Compound; Space group; Case; Method; Remark; Vacuum work function [eV]; experiment
As2CoNi; P-3m1; (11-20) facet, t_film = 5.4 Å; vdW-DF-C09; -; 4.82; -
Sn5Sb; Cm; (010) surface, 12.1 Å film; PBE; -; 4.13; -
NaLiGaH2; -; (110) film, about 8 Å thick (on the ordered crystal's own axes); rev-vdW-DF2; -; 2.41; -
CoNiSi2; P21; (001) facet, t_film = 13.3 Å; PBEsol; -; 4.83; -
N3TiZr2; I4/mmm; (001) facet, t_film = 13.5 Å; PBE; -; 2.19; -
Ni3SiW2 Laves phase; -; (10-10) facet, t_film = 8.2 Å; r2SCAN; -; 4.78; -
CaNi2Si; P63/mmc; (10-10) facet, t_film = 6.8 Å; LDA; -; 3.71; -
TaNbC2; C2/m; (100) surface, 4.4 Å film; RPBE; -; 2.96; -
TaNbTc2; Fm-3m; (110) surface, 4.5 Å film; PBEsol; -; 4.75; -
Ge2NiTi; -; (110) slab, thickness ≈ 10 Å, indices referred to the ordered cell, Pt substituted for the outermost Ni; r2SCAN+SOC; -; 4.60; -
zirconium nickel tin half-Heusler; -; (110) facet, t_film = 6.4 Å; HSE06; -; 3.96; -
delta′-dititanium nitride; -; (100) facet, t_film = 8.2 Å; AM05; -; 2.72; -
Fe3Mn2; -; (001) slab, ~13 Å slab cut parallel to {310} of the cubic parent structure, with Pd occupying the outermost Mn sites; PBEsol; -; 4.66; -
Pb3Sn; P63/mmc; (0001) surface, 14.1 Å film; PW91; -; 3.74; -
COZr2; R-3m; (10-10) facet, t_film = 5.7 Å; LDA; -; 4.15; -
AsNb2P; Imm2; (010) facet, t_film = 8.5 Å; PBEsol; -; 4.63; -
Mo2S3Se5Ta2; -; 2D sheet; PBEsol; -; 5.59; -
TaSe2 (tantalum diselenide); P63/mmc; 2D sheet, 2L; LDA; -; 5.69; TaSe2 (P63/mmc): work function 5.5 eV (film, 4 layers, in-situ ultraviolet photoemission)
IMoP; P63mc; 2D sheet, 2L; LDA; doubtful; 5.37; -
MoTe2 (molybdenum ditelluride); -; 2D sheet; PBE; -; 4.55; -
D019 Ni3Sn; -; (0001) facet, t_film = 10.6 Å; PBEsol; -; 4.81; -
AlMo2N4W; Cm; (010) facet, t_film = 4.6 Å; PBE; -; 3.61; -
2H-tantalum disulfide; P63/mmc; 2D sheet, 3L; PBE; -; 5.97; TaS2 (P63/mmc): work function 5.6 eV
Al2SSe; -; substitutional Cd on the Al site (CdAl) (next to 1 Al and 3 S) in a sheet, dopant: Cd, 12.5%; LDA; doubtful; 5.93; -
NiGa2S4; -; Sn substituting for Ga in a sheet, 1 in 8; r2SCAN; "not the ground state; doubtful"; 4.25; -
GaMgY; P-62m; (10-10) facet, t_film = 18.5 Å; LDA; -; 3.43; -
AgLi2Sn; F-43m; (110) facet, t_film = 7.0 Å; PBE; -; 3.96; -
InN3Sc2; Immm; (001) facet, t_film = 4.8 Å; PBE; -; 3.72; -
HfO6Ta2; P-3m1; (10-10) facet, t_film = 12.6 Å; r2SCAN; -; 3.05; -
layered LiO2Ti; -; (11-20) facet, t_film = 8.6 Å; LDA; -; 2.97; -
FeS (iron(II) sulfide); -; substitutional Li on the Fe site (LiFe) in a sheet, dopant: Li, 12.5%; PBE; -; 4.68; -
HgMg2O4Zn; Amm2; (010) facet, t_film = 8.0 Å; PBE; doubtful: the cells may differ in a second way, such as a distortion that only some of them made, so their differences needn't come from the stated change; 5.43; -